Simulation summary

Task: estimate the DFT (LDA) result for the (001) surface of CoNiGeSi [P21] (13.8 Å film).
Answer: work function Φ 4.65 eV

Task: estimate the DFT (LDA) result for a (0001) slab of Zr3CN [R-3] (film 21.1 angstroms in thickness).
Answer: work function Φ 4.84 eV

Task: estimate the DFT-PBE result for a (010) slab of PdNi3Si4 [P21/m] (film 3.4 angstroms in thickness).
Answer: work function Φ 4.52 eV

Task: estimate the DFT-PBEsol result for a (0001) slab of TiW4 [R-3m] (film 13.8 angstroms in thickness).
Answer: work function Φ 4.17 eV

Task: estimate the DFT-PBEsol result for a (010) slab of lithium metatantalate (LiTaO3) [Cmcm] (film 7.5 angstroms in thickness).
Answer: work function Φ 5.38 eV

Q: What does DFT-PBEsol give for a (001) slab of TiNiGe [Pnma] (film 10.6 angstroms in thickness)?
A: The work function Φ is 3.96 eV.

Task: estimate the DFT-PBE result for a (11-20) slab of TaNbN2 [P-6m2] (film 4.5 angstroms in thickness).
Answer: work function Φ 4.08 eV

Q: What does DFT-r2SCAN give for a (100) slab of Pd2PtCo3O6 [C2/m] (film 9.8 angstroms in thickness)?
A: The work function Φ is 4.94 eV.

Task: estimate the DFT-PBEsol result for the (100) surface of PdNiGe [P4/nmm] (9.0 Å film).
Answer: work function Φ 4.74 eV

Task: estimate the vdW-DF-cx result for the (110) surface of Ti2ZrCN2 [I4mm] (8.7 Å film).
Answer: work function Φ 3.04 eV

Q: What does DFT-PBE give for a (010) slab of PtNiGe2 [P21/m] (film 5.4 angstroms in thickness)?
A: The work function Φ is 4.62 eV.

Task: estimate the DFT (LDA) result for a (001) slab of indium monobismuthide (InBi) [P4/nmm] (film 5.0 angstroms in thickness).
Answer: work function Φ 4.79 eV

Q: What does DFT-PBEsol give for a (10-10) slab of RuNi2Si6 [P-3m1] (film 13.3 angstroms in thickness)?
A: The work function Φ is 4.83 eV.

Q: What does DFT-PBEsol give for a (010) slab of CoFe [P21/m] (film 11.8 angstroms in thickness)?
A: The work function Φ is 4.97 eV.

Task: estimate the DFT-PBEsol result for a (100) slab of NdRh2Si2 [I4/mmm] (film 4.0 angstroms in thickness).
Answer: work function Φ 4.18 eV

Q: What does DFT-r2SCAN give for a (001) slab of pyrite-type platinum diantimonide [Pa-3] (film 9.8 angstroms in thickness)?
A: The work function Φ is 4.78 eV.

Measurements on V (Im-3m) find a work function of 4.12 eV (thermionic).
Q: What does DFT-r2SCAN give for a (110) slab of bcc vanadium metal (film 12.6 angstroms in thickness)?
A: The work function Φ is 4.86 eV.

Q: What does DFT-PBEsol give for a (110) slab of MnCoAlSi [F-43m] (film 4.0 angstroms in thickness) (remark: doubtful)?
A: The work function Φ is 4.86 eV.

Task: estimate the PW91 result for the (001) surface of FeAsS [P21/c] (7.8 Å film) (remark: doubtful).
Answer: work function Φ 4.62 eV

Task: estimate the DFT-r2SCAN result for a (010) slab of petříčekite (copper diselenide) (film 12.5 angstroms in thickness).
Answer: work function Φ 5.29 eV

Q: What does DFT-r2SCAN give for a (110) slab of Heusler MnNi2Sb (film 8.4 angstroms in thickness)?
A: The work function Φ is 4.38 eV.

Q: What does DFT-r2SCAN give for a (110) slab of niobium(II) oxide (NbO) [Pm-3m] (film 4.0 angstroms in thickness)?
A: The work function Φ is 3.07 eV.

Task: estimate the DFT-r2SCAN result for a (100) surface slab of TiPt (t ≈ 9 Å, outermost Pt atoms replaced with Au).
Answer: work function Φ 4.60 eV

Task: estimate the DFT-PBEsol result for a (0001) surface slab of Ni2In3 (t ≈ 10 Å, outermost In atoms replaced with Al).
Answer: work function Φ 4.37 eV

Task: estimate the DFT-PBE result for a (110) surface slab of BeOs2Si (approximately 8 Å thick, indexed in the unit cell of the ordered structure).
Answer: work function Φ 4.96 eV

Task: estimate the DFT-PBE result for a (100) film of HfTiGeSi3 (about 9 Å thick (on the ordered crystal's own axes), with Sn for the outermost Ge).
Answer: work function Φ 4.09 eV

Experimentally, TiN (Fm-3m) has a work function of 4.7 eV.
Q: What does DFT (LDA) give for the (110) surface of rock-salt TiN [Fm-3m] (4.5 Å film)?
A: The work function Φ is 3.67 eV.

Q: What does DFT-PBEsol give for a (100) slab of CoNi6 [C2/m] (film 5.0 angstroms in thickness)?
A: The work function Φ is 4.79 eV.

Experiment gives TaSi2 (P6222) a work function of 4.71 eV (298 K).
Task: estimate the DFT (LDA) result for a (0001) slab of C40 tantalum disilicide [P6222] (film 4.4 angstroms in thickness).
Answer: work function Φ 4.56 eV

Q: What does WC give for a (100) slab of NaYBi [I4/mmm] (film 6.7 angstroms in thickness)?
A: The work function Φ is 2.74 eV.

When NbSe2 (P63/mmc) is measured, the work function is 5.9 eV.
Q: What does optB88-vdW give for a freestanding sheet of 4H-niobium(IV) selenide [P-6m2] (1L)?
A: The work function Φ is 5.74 eV.

Q: What does DFT-PBEsol give for a (11-20) slab of HfTiC [R3m] (film 4.8 angstroms in thickness)?
A: The work function Φ is 3.36 eV.